Calculated properties

With r2SCAN, we obtain for FeMnO3 (P2_1/m, #11) (at a pressure of 4 GPa) a length of lattice vector a of 5.211 Å, a lattice constant b of 2.883 Å, a lattice parameter c of 6.752 Å, a ρ of 5.292 g/cm^3, an average nearest-neighbor distance of 1.913 Å and a distance from oxygen to the closest atom in its first coordination shell of 1.871 Å. In experiments on FeMnO3 (bixbyite, Ia-3) at ambient pressure, the density is 4.945 g/cm³. With HSE06, we obtain for KO (Cmce) (-1.5% uniaxial strain along [100]) a length of lattice vector a of 6.644 Å, a lattice constant b of 7.024 Å, a lattice parameter c of 6.544 Å, a ρ of 2.397 g/cm^3, an average nearest-neighbor distance of 2.085 Å and a distance from oxygen to the closest atom in its first coordination shell of 1.491 Å. In experiments on KO (Cmce), a = 6.736, b = 7.001, c = 6.479 Å (diffraction, on the paper's own axes). In experiments on unstrained KO (Cmce), the density is 2.4 g/cm³.